Computed values

Within GW (G₀W₀@r2SCAN), S (Pnnm) is found to have a calculated VBM–CBM gap of 3.65 eV. As measured, S (Fddd) has a band gap of 2.6 eV (300 K). Within SOGGA, HgPbSeTe (P2/m) is found to have an average volume per atom of 27.4 Å³/atom. TiFe4In (F-43m) (+0.8% biaxial strain in the (111) plane) was studied in OFR2 (remark: doubtful), where its net magnetic moment μ equals 1.06 Bohr magnetons per atom. NiZn2Ga (P63/mmc) was studied in OFR2, where its D(E) averaged from about 0.2 eV below to about 0.2 eV above E$_{F}$ equals 0.253 states/eV per atom. CdTi$_{2}$ (P6$_{3}$/mmc) was studied in r2SCAN+SOC, where its D(E) averaged from about 0.2 eV below to about 0.2 eV above E$_{F}$ equals 0.508 states/eV per atom, its maximum local spin moment equals 1.090 μ_B and its max. abs. orbital moment on a single atom equals 0.020 μ_B. Within LDA, AlGa$_{2}$ScN$_{4}$ (Pm) (+6.75% shear strain between [100] and [010]) is found to have an electron effective mass of 0.28 m₀. Within SevenNet-l3i5 (machine-learned potential), Ag$_{2}$BaGe$_{2}$ (I4/mmm) (+0.8% uniaxial strain along [100]) is found to have an elastic strain energy of 0.256 meV atom⁻¹ and a uniaxial stress (tension positive) of 0.419 GPa. Pt$_{2}$NbSSe$_{5}$ (P3m1) was studied in rev-vdW-DF2, where its average volume per atom equals 21.2 Å³/atom. Within r2SCAN, K2MnS2 (Ibam) is found to have a hole conductivity effective mass (directional harmonic mean) of 1.143 m₀ and a maximum local spin moment of 4.343 μ_B. Measurements on it find an ordered moment of 2.279 μB (orthorhombic K2MnS2 type, single crystal, for Mn, 4 K, single-crystal neutron diffraction). Within r2SCAN+rVV10, CuPdPtCo (F$\bar{4}$3m) is found to have a formation energy from the elements of -0.10 eV per atom. Within r2SCAN, BiCa$_{2}$KO$_{5}$ (Immm) (remark: doubtful: two programs disagree under PBEsol) is found to have a calculated direct band gap of 1.935 eV. W$_{3}$SnS$_{3}$Se$_{5}$ (P3m1) was studied in rev-vdW-DF2, where its average volume per atom equals 20.7 Å³/atom.